Calculated properties

Within DFT-PBEsol, BaCu2O2 (I41/amd, #141) (biaxially strained by -3% in the (110) plane) (remark: doubtful: two programs disagree under PBEsol) is found to have an elastic strain energy of 10.89 meV/atom.
AuBiSn (I4mm, #107) was studied in RPA@r2SCAN, where its formation enthalpy equals 0.04 eV atom⁻¹.
Within DFT-r2SCAN, W3CrB4 (Imm2) (+1.5% uniaxial strain along [100], other dimensions held) is found to have an average nearest-neighbor distance of 2.078 Å, a minimum first-shell coordination distance d_min of W of 2.296 Å and a largest W–ligand distance in the first coordination shell of 2.522 Å.
Hg3S4Sn (P-43m, #215) was studied in rSCAN, where its calculated direct gap E_g,dir equals 1.214 eV.
Within MACE-MPA-0 (machine-learned potential), Au3CuMn2 (Cmmm, #65) (+1.2% [001]/[100] shear strain) (remark: doubtful: it relaxed to a cell whose proportions differ from the given one's by over 8%) is found to have an elastic strain energy of 0.495 meV/atom and a τ_shear of 0.802 GPa.
Within PET-MAD-S 1.6 (machine-learned potential), OZr3 (P6322, #182) (at a pressure of 15 GPa) is found to have a cell volume per atom of 16.2 Å³/atom. When OZr3 (R-3c) at ambient pressure is measured, the volume is 17.83 Å³/atom (diffraction).
L10 PtFe (P4/mmm) was studied in DFT-PBEsol (remark: not the ground state), where its density of states within about 0.4 eV of the Fermi energy equals 1.184 states/eV per atom, its largest single-site spin moment (m_max) equals 2.817 Bohr magnetons, its magneto-crystalline anisotropy energy per atom (positive values indicate an easy axis) equals -1.565 meV/atom, its magnetocrystalline anisotropy energy density (positive for an easy axis) equals -18.83 MJ/m³ and its local orbital moment on the most magnetic species equals 0.072 Bohr magnetons. Experiment gives it an ordered moment of 2.8 μB (for Fe, by neutron diffraction, on a bulk sample). Experiment gives PtFe (L1_0, P4/mmm) a magnetic anisotropy constant of 6.6 MJ/m³ (uniaxial Ku).
Within rigid-ion Morse (force field), Ba3O9Ti2Zr (Pmm2, #25) (biaxially strained by +1% in the (010) plane) (remark: doubtful) is found to have an elastic strain energy of 2.386 meV/atom and an average of the two in-plane principal stresses (tension taken as positive) of 2.788 GPa.